Simulation summary

trigonal MoAlGe [P3212, #153], Ga_Ge, site fraction 1/9
functional: DFT (PBE)
density of states within about 0.4 eV of the Fermi energy: 0.467 states/eV per atom

monoclinic ordered Hf0.5Ti0.5SSe [Pm, #6], sheet, thickness 1 layer
functional: DFT (PBEsol)
remark: doubtful
work function φ: 5.49 eV

rhombohedral YSc4N5 [R-3m, #166], neutral N_i, supercell size: 30 atoms
functional: DFT (PBEsol)
maximum displacement of a host atom from its unrelaxed position: 0.593 Å

MnP-type PdGe [Pnma]
functional: DFT (r2SCAN)
density of states within about 0.4 eV of the Fermi energy: 0.280 states/eV per atom

tetragonal Pd3Cu [I4/mmm, #139], neutral V_Pd (site 2 of 2), supercell size: 32 atoms
functional: DFT (r2SCAN)
remark: doubtful
density of states within about 0.4 eV of the Fermi energy: 0.943 states/eV per atom

Ni3Fe [Pmmn], (100) surface, 6.1 Å film
functional: DFT (PBE)
average nearest-neighbour interatomic distance: 2.462 Å
film thickness measured between the outermost atomic centers: 4.062 Å
closest atom–atom distance: 2.457 Å

tetragonal PdPt [P4/nmm, #129], (100) slab, 5.5 Å thick
functional: DFT (PBE)
density of states within about 0.2 eV of the Fermi energy: 1.974 states/eV per atom

rhombohedral CaHfAs2 [R-3m, #166], neutral V_Ca, -0.5% equibiaxial strain in (0001) ∥ cubic {111}, supercell size: 28 atoms, pure elemental reservoirs
functional: DFT (PBEsol)
defect formation energy: 4.04 eV

trigonal InAl2AsSb2 [P3m1, #156]
functional: WC
remark: doubtful: it includes the strain energy of another functional's geometry
formation energy per atom: -0.14 eV/atom

B2 ruthenium monoaluminide [Pm-3m, #221], (110) slab, 12.6 Å thick
functional: DFT (PBEsol)
average nearest-neighbour interatomic distance: 2.567 Å
film thickness measured between the outermost atomic centers: 10.49 Å
closest atom–atom distance: 2.562 Å

cubic strontium titanium trioxide, neutral Sr_Ti, supercell size: 40 atoms
functional: optB86b-vdW
calculated maximum gap around the Fermi energy: 1.954 eV
calculated HOMO-LUMO gap: 0.000 eV
measured: undoped SrTiO3 (cubic perovskite, Pm-3m): band gap 3.2 eV

KAg [P4/mmm]
functional: RPBE
average volume per atom: 39.1 A^3/atom

alpha-dibismuth triselenide, sheet, 2 layers thick
functional: RPBE
calculated minimum vertical band gap: 0.561 eV
measured: Bi2Se3 (tetradymite-type layered, R-3m): optical gap 0.52 eV (few layers, film, 6 layers, optical absorption)

B19 MoIr [Pmma, #51]
functional: DFT (PBE)
formation energy per atom: -0.34 eV/atom

hexagonal TaMo3S8 [P-6m2, #187], neutral V_Mo (site 1 of 2), 36-atom cell, μi = μi(pure element)
functional: PET-OMat-S (machine-learned potential)
remark: doubtful: it includes the strain energy of another functional's geometry
defect formation energy: 6.07 eV

InPb [R-3m], (11-20) surface, 3.5 Å film
functional: DFT (PBE)
average nearest-neighbour interatomic distance: 3.237 Å
film thickness measured between the outermost atomic centers: 1.407 Å
closest atom–atom distance: 3.224 Å